Simulation summary

[HSE06@PBE] (11-20)-oriented wurtzite cadmium telluride surface, 9.4 Å slab: ionization energy = 5.87 eV; vs experimental value: CdTe (phase not stated): ionisation energy = 5.78 eV (p-type, quoted as hole affinity)
[PBEsol] ordered Si0.5Ge0.5 [P1], neutral Ge vacancy (next to 1 Ge and 3 Si), cell size N_atoms = 36: average outward movement of the atoms coordinating the defect site = -0.262 Å, maximum change in position of a host atom = 0.323 Å
[PBE+D3(BJ)] 4H-SnS2 [P63mc], sheet, 5 layers: cleavage energy E_cl = 0.33 J m-2
[LDA] ZnGeO2 [Pm] (remark: doubtful: it includes the strain energy of another functional's geometry): formation enthalpy = -1.38 eV/atom
[PBEsol] (0 1 0)-oriented lanthanum yttrium oxide surface [C2/m], 3.8 Å slab: conduction band minimum below the vacuum level = 1.46 eV
[PBE+D3(BJ)] demicheleite-(Cl) (bismuth sulfochloride) [Pnma], P atom occupying a S lattice site, 1 out of 8: lattice constant a = 7.899 Å, b = 4.010 Å, cell length c = 9.499 Å, average distance from the impurity site to the 3 nearest atoms = 2.705 Å, volume change per atom = -0.760 %
[PET-OMAD-S (machine-learned potential)] Cu2Au7Zn3 [P-62m]: bulk modulus B_0 = 141 GPa
[r²SCAN] Hf2Al3NbC6 [C2] (remark: doubtful: it includes the strain energy of another functional's geometry): formation enthalpy = -0.22 eV/atom
[PBE] Ga5P4As [Cm]: electron band mass = 0.08 m_0
[PBEsol] rock-salt magnesium selenide: mean atomic volume = 20.2 A^3/atom
[PBE] (1 1 0)-oriented Pb3SnSeTe3 surface [P4/mmm], 16.1 Å slab: mean nearest-neighbour distance = 3.088 Å, slab thickness between the outermost nuclei = 13.12 Å, shortest interatomic contact = 2.916 Å
[PBEsol] Pd12InPb3 [Im-3m] (remark: doubtful): electronic DOS in a window of about ±0.4 eV centered on the Fermi energy = 0.401 states/eV per atom
[PBE] titanium monosilicide [Cmmm] (remark: doubtful: it includes the strain energy of another functional's geometry): formation enthalpy = -0.52 eV/atom; vs experimental value: TiSi (Pnma): formation enthalpy = -143 kJ/mol (mass spectrometry)
[LDA] Heusler Ru2TiSn [Fm-3m], (110) surface, 6.6 Å film (remark: doubtful): electronic DOS in a window of about ±0.2 eV centered on the Fermi energy = 0.799 states/eV per atom
[PET-MAD-S 1.6 (machine-learned potential)] Zr3Ge3N8 [R-3m]: isotropic shear modulus μ (Hill approximation) = 79.60 GPa, isotropic Young's modulus in the Voigt–Reuss–Hill (VRH) scheme = 212.2 GPa, c11 = 323.6 GPa, c12 = 161.3 GPa, c13 = 135.4 GPa, c33 = 393.8 GPa
[MACE-MPA-0+D3(BJ) (machine-learned potential)] ordered Al1.5In0.5BPAs2 [C2]: bulk modulus B_0 = 85 GPa
[RPBE] (1 1 0)-oriented tantalum pentoxide surface [Cmmm], 7.3 Å slab: conduction band minimum below the vacuum level = 3.86 eV; vs experimental value: Ta2O5 (phase not stated): electron affinity = 3.3 eV
[PET-OMat-S (machine-learned potential)] AuFeTe2 [P-3m1], (10-10) surface, 3.6 Å film: surface energy per unit area = 0.27 J m-2
[PBEsol] NiFe [R-3m]: electronic DOS in a window of about ±0.4 eV centered on the Fermi energy = 1.081 states/eV per atom, spin polarization near E_F = -38.05 %, maximum local spin moment = 2.424 μB; vs experimental value: Fe0.5Ni0.5 (alloy, Fm-3m): ordered moment = 2.6 μB (for Fe, neutron diffraction and magnetometry)
[PBE] boron nitride [Fmm2], atomically thin sheet, 2 ML: conduction band minimum below the vacuum level = 1.62 eV; vs experimental value: BN (cubic, F-43m): electron affinity = -0.3 eV
[PBE] (0 0 1)-oriented HfSnSe4 surface [I41/a], 10.3 Å slab: workfunction = 5.93 eV
[MACE-MPA-0 (machine-learned potential)] CaMg3CdO5 [Imm2]: bulk modulus B_0 = 130 GPa
[r²SCAN+D3(BJ)] Mo2SSe2Te [P3m1], Br substituting for Se (site 1 of 2), 1 in 8: substitutional energy = 1.11 eV
[PBEsol] cadmium [I4/mmm]: electronic DOS in a window of about ±0.2 eV centered on the Fermi energy = 0.298 states/eV per atom, average v_F = 14.59 10⁵ m/s